Formula	Symmetry	System	Method	Volume [Å³/atom]	experimental value
GaBSb2	#160	-	r2SCAN	23.4	-
SnCdS2	#129	external pressure of 2 GPa	rVV10	23.4	-
HgMg6Te7	#160	-	PET-OMAD-S (machine-learned potential)	33.5	-
PbSi4C3Ge2	#160	-	GFN1-xTB (tight binding)	16.1	-
TiWC2	#166	-	PBEsol	10.1	-
ZnCd2Te3	#36	(010) in-plane biaxial strain of +2%	PBE	35.0	-
Zn2MgO3	#8	Cm-ordered, unlike-pair fraction 50%	rigid-ion Morse (force field)	11.8	-
ZrCaB4C4	#83	-	PBEsol	9.4	-
TaMoNi6	P-6m2	at 2.5 GPa	PET-OMat-S (machine-learned potential)	11.9	-
GaInCu2Se4	#82	-	PBE	24.1	-
body-centered cubic V	-	external pressure of 10 GPa	EAM (force field)	13.2	V (Im-3m) at ambient pressure: volume = 13.89 Å³/atom (diffraction)
GaLiS2	#4	+3.6% [100] uniaxial strain	PET-OMAD-S (machine-learned potential)	20.2	unstrained GaLiS2 (Pna21): volume = 20.01 Å³/atom (diffraction)